Computed values

## Cs2AuCdI [P4/nmm], P = 4 GPa
PET-OMat-S (machine-learned potential) results
remark: without LO-TO splitting
ω_max(Γ): 116 cm⁻¹

## Au2HgGeS2Te2 [Fmm2]
PBEsol results
remark: without LO-TO splitting
ω_max(Γ): 302 cm⁻¹

## LaInF6 [Fm-3m], +2% (001) biaxial strain
PBEsol results
remark: without LO-TO splitting
ω_max(Γ): 550 cm⁻¹

## AgCuZnSiSe4 [I-4], +1% biaxial strain in the (100) plane
HSE12 results
remark: without LO-TO splitting
ω_max(Γ): 422 cm⁻¹

## TiTaCu [P4/nmm]
PBEsol results
remark: without LO-TO splitting
ω_max(Γ): 259 cm⁻¹

## AuAgCuZn [F-43m]
PET-OMat-S (machine-learned potential) results
remark: without LO-TO splitting
ω_max(Γ): 161 cm⁻¹

## ZrAlSe [P4/nmm], lattice parameters set to ZrGaSe values
r2SCAN results
remark: without LO-TO splitting
ω_max(Γ): 391 cm⁻¹

## Ba2OTe [P4/nmm], shear strain of +4.5% between the [001] and [100] directions
PBEsol results
remark: without LO-TO splitting
ω_max(Γ): 378 cm⁻¹

## TiCuPt [P6_3/mmc]
PBEsol results
remark: without LO-TO splitting
ω_max(Γ): 271 cm⁻¹

## CrB-type VB [Cmcm], +2.4% biaxial strain in the (100) plane
AM05 results
remark: without LO-TO splitting
ω_max(Γ): 753 cm⁻¹

## K2Cd2OSe2 [C2/m], +3% biaxial strain in the (010) plane
SevenNet-0 (machine-learned potential) results
remark: without LO-TO splitting
ω_max(Γ): 455 cm⁻¹

## Zn3Al2S5Se [R3], -0.5% biaxial strain in the (0001) plane
PBEsol results
remark: without LO-TO splitting
ω_max(Γ): 432 cm⁻¹

## HfZr2CN2 [Immm]
PET-OMat-S (machine-learned potential) results
remark: without LO-TO splitting
ω_max(Γ): 581 cm⁻¹

## YZrB4 [P6/mmm]
PBEsol results
remark: without LO-TO splitting
ω_max(Γ): 746 cm⁻¹

## B2 CoSi
HSE06 results
remark: without LO-TO splitting
ω_max(Γ): 277 cm⁻¹
measured: CoSi (B20 cubic, P213): highest zone-centre phonon 423.4 cm⁻¹ (single crystal, 40 K, inelastic neutron scattering)

## BaAu2P4 [I4/mmm]
HSE06 results
remark: without LO-TO splitting
ω_max(Γ): 455 cm⁻¹

## InAl3P2Sb2 [Cm]
SevenNet-0 (machine-learned potential) results
remark: without LO-TO splitting
ω_max(Γ): 394 cm⁻¹

## Cu2HfSTe2 [C2/m]
r2SCAN results
remark: without LO-TO splitting
ω_max(Γ): 300 cm⁻¹

## Sc2ZrN3 [Immm], -1.5% uniaxial strain along [010]
SevenNet-l3i5 (machine-learned potential) results
remark: without LO-TO splitting
ω_max(Γ): 529 cm⁻¹

## Ge5STe4 [R3m]
PET-OMat-S (machine-learned potential) results
remark: without LO-TO splitting
ω_max(Γ): 273 cm⁻¹

## Ga4PAs2Sb [P-4m2]
r2SCAN results
remark: without LO-TO splitting
ω_max(Γ): 344 cm⁻¹

## Sr2Bi2O2Te3 [C2/m]
r2SCAN results
remark: without LO-TO splitting
ω_max(Γ): 514 cm⁻¹

## Hf3Ga5 [Pmmm]
HSE12 results
remark: without LO-TO splitting
ω_max(Γ): 220 cm⁻¹

## GeSn9 [R3m]
SevenNet-l3i5 (machine-learned potential) results
remark: without LO-TO splitting
ω_max(Γ): 194 cm⁻¹

## montroydite (HgO) [Pnma], +1% biaxial strain in the (001) plane
r2SCAN+D3(BJ) results
remark: without LO-TO splitting
ω_max(Γ): 596 cm⁻¹

## TiNi2Al [P63/mmc]
PBEsol results
remark: without LO-TO splitting
ω_max(Γ): 391 cm⁻¹

## InPO4 [F-43m]
PBEsol results
remark: without LO-TO splitting
ω_max(Γ): 1113 cm⁻¹

## CrPt2 [Immm]
r2SCAN results
remark: not the ground state; doubtful; without LO-TO splitting
ω_max(Γ): 204 cm⁻¹

## NbTi5C6 [P-3m1], +3% uniaxial strain along [0001], other dimensions held
GFN1-xTB (tight binding) results
remark: without LO-TO splitting
ω_max(Γ): 601 cm⁻¹

## Ga3AlBi3N [Pmm2]
PBEsol results
remark: without LO-TO splitting
ω_max(Γ): 666 cm⁻¹

## AgBC4N4 [P-43m], uniaxially strained by -2% along [001]
r2SCAN results
remark: without LO-TO splitting
ω_max(Γ): 2321 cm⁻¹

## Zr5Ta [P-62m]
r2SCAN results
remark: without LO-TO splitting
ω_max(Γ): 204 cm⁻¹